PBEsol run on ordered Cd₀.₂Hg₀.₈Te(100) surface in I4̄m2, d_slab = 6.9 Å finished: theoretical minimum direct band gap = 0.776 eV [measured: bulk Cd0.2Hg0.8Te (alloy, F-43m): band gap = 0.15 eV (295 K, standard empirical value)]
PBEsol run on K3Na2I5 in Immm, (010) surface, 3.4 Å film finished: theoretical minimum direct band gap = 3.895 eV
HSE06 run on Ba4P2O in Cmce, (110) surface, 6.5 Å film finished: theoretical minimum direct band gap = 1.277 eV
HISS run on Ca2MgPAs in Cmc21, (010) surface, 7.9 Å film finished: theoretical minimum direct band gap = 1.817 eV